1. anatase HfO₂: SevenNet-0 (machine-learned potential) mean atomic volume 14.2 Å³ per atom; vs measured: HfO2 (P21/c): volume 11.53 Å³/atom (diffraction)
2. tungsten molybdenum nitride (WMo₂N₃) in P6₃/mmc, hexagonal, at 5 GPa: MACE-MPA-0 (machine-learned potential) mean atomic volume 9.8 Å³ per atom
3. LaAsP₂ in C2/m, monoclinic, -3% biaxial strain in the (010) plane: PBE mean atomic volume 21.2 Å³ per atom
4. Dy-Co-Hg compound DyCoHg₃ in Pm-3m, cubic: PBE mean atomic volume 21.3 Å³ per atom
5. Ge2Bi2Te5 in Cm: optB88-vdW mean atomic volume 34.8 Å³ per atom
6. MoSi2 in Fm-3m: WC mean atomic volume 16.5 Å³ per atom; vs measured: MoSi2 (I4/mmm): volume 13.42 Å³/atom (diffraction)
7. Ag3In4 in Amm2: PBE mean atomic volume 22.7 Å³ per atom
8. C in Fd-3m, +0.75% biaxial strain in the (111) plane: AIREBO (force field) mean atomic volume 5.7 Å³ per atom; vs measured: unstrained C (Fd-3m): volume 5.67 Å³/atom (323 K, diffraction)
9. Li3FeN2 in Ibam, +2.4% uniaxial strain along [010]: PBEsol mean atomic volume 8.8 Å³ per atom
10. In3V3N8 in P-6: PBE mean atomic volume 15.3 Å³ per atom
11. Li2AuGe in F-43m: r²SCAN mean atomic volume 14.7 Å³ per atom; vs measured: volume 14.68 Å³/atom (diffraction)
12. titanium oxide (TiO₂) in P4₂/nmc, tetragonal: vdW-DF-cx mean atomic volume 9.8 Å³ per atom; vs measured: TiO2 (P42/mnm): volume 10.40 Å³/atom (diffraction)
13. hafnium zirconium titanium sulfide (HfZrTi₂S₈) in P3m1, trigonal, +3% biaxial strain in the (0001) plane: optB88-vdW mean atomic volume 21.9 Å³ per atom
14. Sn₃SiO₈ in C2/m, monoclinic, -0.5% biaxial strain in the (001) plane: PET-OMAD-S (machine-learned potential) mean atomic volume 10.9 Å³ per atom
15. Al₂PAs in R3m, rhombohedral, at 2 GPa: LAK mean atomic volume 21.6 Å³ per atom
16. PbCaNbSnO₆ in F-43m, cubic: PBEsol mean atomic volume 13.2 Å³ per atom
17. In2PSb in P3m1, P3m1 order with 50% unlike pairs: PET-OMat-S (machine-learned potential) mean atomic volume 31.4 Å³ per atom
18. phenacite-type Ge₃N₄, -1.6% uniaxial strain along [0001]: PBE mean atomic volume 12.6 Å³ per atom
19. InGa₃P₃As in Cm, monoclinic, -2% biaxial strain in the (001) plane: GFN1-xTB (tight binding) mean atomic volume 22.8 Å³ per atom
20. niobium tungsten sulfide (NbW₃S₈) in P-6m2, hexagonal, -1% biaxial strain in the (0001) plane: LDA mean atomic volume 16.9 Å³ per atom
21. nickel germanide (Ni₂Ge) in P6₃/mmc, hexagonal, at 15 GPa: PET-OMAD-S (machine-learned potential) mean atomic volume 10.7 Å³ per atom
22. tungsten molybdenum hafnium silicide (W₂MoHfSi₅) in Cm, monoclinic: PET-MAD-S 1.6 (machine-learned potential) mean atomic volume 14.6 Å³ per atom
23. barium iron tin oxide (BaFe₂SnO₆) in R32, rhombohedral: PET-OMat-S (machine-learned potential) mean atomic volume 12.8 Å³ per atom
24. Cu in Fm-3m, -1.5% biaxial strain in the (110) plane: EAM (force field) mean atomic volume 11.8 Å³ per atom; vs measured: unstrained Cu (Fm-3m): volume 11.58 Å³/atom (diffraction)
25. barium strontium titanium oxide (BaSrTi₂O₆) in Fm-3m, cubic: PBEsol mean atomic volume 12.2 Å³ per atom
26. Sn₆SiC₅ in Cm, monoclinic, at 4 GPa: r²SCAN mean atomic volume 16.7 Å³ per atom
27. tantalum vanadium oxide (Ta₃VO₁₀) in Cm, monoclinic: PBEsol mean atomic volume 17.4 Å³ per atom
28. indium gallium antimonide (In₃Ga₅Sb₈) in Pm, monoclinic, +1% uniaxial strain along [001]: PET-OMAD-S (machine-learned potential) mean atomic volume 30.9 Å³ per atom
29. Sn₄Ge₃Si₅ in Cm, monoclinic, +1% biaxial strain in the (100) plane: PBEsol mean atomic volume 26.9 Å³ per atom
30. palladium selenide (PdSe₂) in Pa-3, cubic, -0.8% biaxial strain in the (111) plane: PBE mean atomic volume 20.4 Å³ per atom; vs measured: unstrained PdSe2 (Pbca): volume 21.20 Å³/atom (diffraction)
31. Cs2ZnSeSO6 in R3m: PBE+D3(BJ) mean atomic volume 17.7 Å³ per atom
32. copper scandium oxide (CuScO₂) in P-6m2, hexagonal: PBEsol mean atomic volume 12.0 Å³ per atom; vs measured: CuScO2 (P63/mmc): volume 12.77 Å³/atom (50 K, diffraction)